YFeF₆(1 0 0) surface (C2/m) (7.9 Å film) was studied in HISS, where its ionization potential equals 11.30 eV.
Within r²SCAN, V₂Fe₄Ni₃Pt₃ (I4/mmm) is found to have a density of states within about 0.4 eV of the Fermi energy of 0.683 states/eV per atom, a spin polarisation of the electronic states near the Fermi level of -14.36 % and a maximum site-projected spin moment of 2.998 Bohr magnetons.
An atomically thin sheet of MnPt₃O₈ (R3̄m) (1 layer) was studied in DFT-LDA (remark: not the ground state), where its ionization potential equals 7.13 eV.
Within r²SCAN, MnAu₂Ga(1 1 0) surface (Fm3̄m) (8.9 Å film) is found to have a surface formation energy of 0.84 J/m2.
alpha-Zn₃V₂O₈ was studied in HSEsol, where its computed largest gap near EF equals 4.469 eV and its computed E_gap (HOMO-LUMO) equals 4.469 eV. Experimentally, it has a band gap of 2.96 eV (powder, UV-vis absorption edge with integrating sphere).
Within GGA-PBEsol, FeSb₂ (Pnnm) is found to have a lattice parameter a of 5.774 Å, a b lattice parameter of 6.429 Å, a c-axis lattice parameter of 3.119 Å, a theoretical density of 8.589 g/cc, a mean distance to the closest neighbouring atom of 2.525 Å and a shortest nearest-neighbor distance of 2.525 Å. As measured, it has a = 5.828, b = 6.533, c = 3.196 Å (300 K, synchrotron powder diffraction, on the paper's own axes) and a density of 8.27 g/cm³ (seinajokite, marcasite type).
Within GGA-PBEsol, a neutral missing Sc atom (next to 3 In, 2 Sc and 3 Te) in Sc₁₀In₃Te₃ (P6̄2m) (32-atom cell) is found to have a density of states within about 0.4 eV of the Fermi energy of 0.853 states/eV per atom.
PdZn₃(1 0 0) surface (I4/mmm) (7.5 Å film) was studied in optB88-vdW, where its density of states within about 0.2 eV of the Fermi energy equals 0.349 states/eV per atom.
LaIr2SnSb (P4/nmm) was studied in MACE-MPA-0 (machine-learned potential), where its volume per atom equals 22.1 Å³/atom.
Neutral Pt on the Al site (next to 6 Al, 4 Cu and 2 Pt) in Pt₃Cu₂Al₃ (P4mm) (32-atom cell) was studied in HSE, where its density of states within about 0.4 eV of the Fermi energy equals 0.276 states/eV per atom.
Within GGA-PBEsol, Se substituting for S (site 2 of 3) in a sheet of ordered WS₁.₅Te₀.₅ (8.33% Se) (remark: doubtful) is found to have an ionization potential of 5.88 eV.
Ge substituting for Si in Ta2MoSi2 (P4/mbm) (1 in 12) was studied in r²SCAN, where its lattice parameter a equals 6.561 Å, its c-axis lattice parameter equals 3.544 Å, its mean distance between the dopant and its 9 nearest neighbours equals 2.625 Å and its change in cell volume per atom equals 0.491 %.
Within mBEEF, the (100) surface of Cd4HgSe5 (I-4m2) (8.6 Å film) (remark: doubtful: it includes the strain energy of another functional's geometry) is found to have a surface formation energy of 0.26 J/m2.
SrTe (P6₃/mmc) was studied in GGA-PBEsol, where its elastic stiffness c44 equals 25.58 GPa, its Poisson's ratio (Hill) equals 0.258, its polycrystalline longitudinal elastic wave velocity vl equals 3.583 km s⁻¹, its polycrystalline transverse sound velocity equals 2.046 km s⁻¹ and its elastic-constant Debye temperature TD equals 203.7 K.
The (100) surface of Rb2CuAuCl2Br4 (I4/mmm) (3.7 Å film) was studied in HISS, where its CBM depth below vacuum equals 4.90 eV.
NiSiP₂(112̄0) surface (P3m1) (8.6 Å film) was studied in GGA-PBEsol, where its density of states within about 0.2 eV of the Fermi energy equals 0.405 states/eV per atom.